Formula; Space group; Functional; Volume [Å³/atom]; experimental value
rhombohedral elemental bismuth; R-3m; r2SCAN+rVV10; 35.5; volume 35.38 Å³/atom (diffraction)
LuInOS; Cmme; r2SCAN+D3(BJ); 18.9; -